Computed values

Compound  Symmetry  Case  Theory  Remark  Result  lab value
Rb2CoO3  Cmce, #64  -  HSE06 hybrid DFT  -  computed direct band gap 3.14 eV; density ρ 3.98 g/cm³; energy relative to competing phases -13 meV atom⁻¹  -
GaRuNbO6  P4_2nm, #102  -  r2SCAN meta-GGA  -  computed direct band gap 0.79 eV  -
ClF·HF  P2_1/m, #11  -  HSE06 hybrid DFT  -  computed direct band gap 4.81 eV  -
ZnGe2(NH3)2(CH3)2S4  I2_12_12_1, #24  -  HSE06 hybrid DFT  -  computed direct band gap 4.07 eV; density ρ 1.36 g/cm³; energy relative to competing phases 20 meV atom⁻¹  -
SrMg2H6  P4/mmm, #123  -  HSE06 hybrid DFT  -  computed direct band gap 3.78 eV  -
Ca2Bi2(PO4)3Cl  P1  -  r2SCAN+rVV10  -  computed direct band gap 4.35 eV  -
zinc-blende BN  -  -  HSE06 hybrid DFT  -  computed direct band gap 10.59 eV  BN (hexagonal (h-BN), P63/mmc): smallest direct gap 6.4 eV (film, 300 K, photocurrent spectroscopy)
GaAlAsP  R3m, #160  -  HSE06 hybrid DFT  -  computed direct band gap 2.10 eV; computed Eg^SOC 2.01 eV  -
Sn2TeO6  C2/c, #15  spin-restricted  r2SCAN+rVV10  -  computed direct band gap 2.25 eV  -
In2TaO5  P1  -  r2SCAN meta-GGA  -  computed direct band gap 2.96 eV  -
Ag2MgO2  P2_12_12, #18  -  r2SCAN meta-GGA  -  computed direct band gap 0.84 eV  -
Er(OH)Se  Pnma  -  r2SCAN+rVV10  4f levels left out  computed direct band gap 3.37 eV  -